{"compound": "CdPb3Se2Te2", "space_group": "R3m", "system": "using the Hg3CdSe2Te2 cell parameters", "method": "HSE06", "theoretical E_g [eV]": 0.44}
{"compound": "Mg2CaBN3", "space_group": "P63/mmc", "system": "-0.5% biaxial strain in the (0001) plane", "method": "PBEsol", "density of states within about 0.4 eV of the Fermi energy [states/eV per atom]": 0.202, "energy relative to the unstrained structure [meV/atom]": 0.408, "average of the two in-plane principal stresses (tension taken as positive) [GPa]": -0.948}
{"compound": "IrPt2V3", "space_group": "C2/m", "method": "PBEsol", "frequency of the lowest Γ-point optical mode (negative values denote imaginary frequencies) [cm⁻¹]": 92.48}
{"compound": "Ga2O4Zn", "space_group": "Imma", "measured": "Ga2O4Zn (Fd-3m): Young's modulus 227 GPa (polycrystal)", "method": "HISS", "Hill-averaged shear modulus G_H [GPa]": 97.54, "E_Hill [GPa]": 255.4, "Poisson's ratio (Voigt–Reuss–Hill average)": 0.309, "isotropic aggregate V_P [km s⁻¹]": 7.476, "S-wave velocity of the polycrystalline material [km s⁻¹]": 3.927, "Debye characteristic temperature from elastic data [K]": 605.2}
{"compound": "AuCuIn2Te4", "space_group": "I-42m", "system": "on the lattice of AgCuIn2Te4", "method": "PET-OMat-S (machine-learned potential)", "remark": "without LO-TO splitting", "maximum zone-center phonon frequency (no LO-TO splitting) [cm⁻¹]": 160}
{"compound": "Sc3HfSn2N2", "space_group": "P3m1", "method": "MS2", "formation enthalpy [eV/atom]": -1.33}
{"compound": "Au3SnSr2", "space_group": "R-3m", "method": "PET-OMat-S (machine-learned potential)", "frequency of the lowest Γ-point optical mode (negative values denote imaginary frequencies) [cm⁻¹]": 17.50}
{"compound": "HgSe3Te2Zn4", "space_group": "Imm2", "method": "r²SCAN", "density [g cm⁻³]": 6.037, "avg. NN distance r_NN [Å]": 2.533, "lattice parameter a [Å]": 4.190, "lattice constant b [Å]": 4.208, "c-axis length [Å]": 29.77, "average distance from the Hg site to its 4 nearest neighbors [Å]": 2.734}
{"compound": "BiK2S2Se2Y", "space_group": "P2/m", "method": "PET-OMat-S (machine-learned potential)", "mixing energy relative to K2YBiS4 and K2YBiSe4 in the P2/m structure [meV/atom]": 4.928}
{"compound": "InPtZr", "space_group": "F-43m", "method": "LDA", "remark": "without LO-TO splitting", "maximum zone-center phonon frequency (no LO-TO splitting) [cm⁻¹]": 182}
{"compound": "AlAu3Ga2Se6", "space_group": "C2/m", "method": "HSEsol", "remark": "doubtful: it includes the strain energy of another functional's geometry", "mixing energy relative to AuAlSe2 and AuGaSe2 in the R-3m structure [meV/atom]": 0.390}
{"compound": "AuPt6Sb", "space_group": "Fm-3m", "method": "vdW-DF-C09", "frequency of the lowest Γ-point optical mode (negative values denote imaginary frequencies) [cm⁻¹]": 31.91}